Computed values

Within HSEsol, zinc-site iron (Fe_Zn) (site 1 of 2) in orthorhombic trizinc divanadate [Cmce] (sublattice concentration 1/6) is found to have a computed largest gap near EF of 2.446 eV, a computed E_gap (HOMO-LUMO) of 2.446 eV, a M_tot per cell of 4 Bohr magnetons and a maximum local spin moment of 3.549 Bohr magnetons. Experiment gives undoped Zn3V2O8 (Cmce) a band gap of 2.96 eV (powder, UV-vis absorption edge with integrating sphere).
The (11-20) surface of Fe5Pt [R-3m] (5.8 Å film) was studied in HSE06 (remark: not the ground state; doubtful: it includes the strain energy of another functional's geometry), where its γ_surf equals 1.01 J m⁻².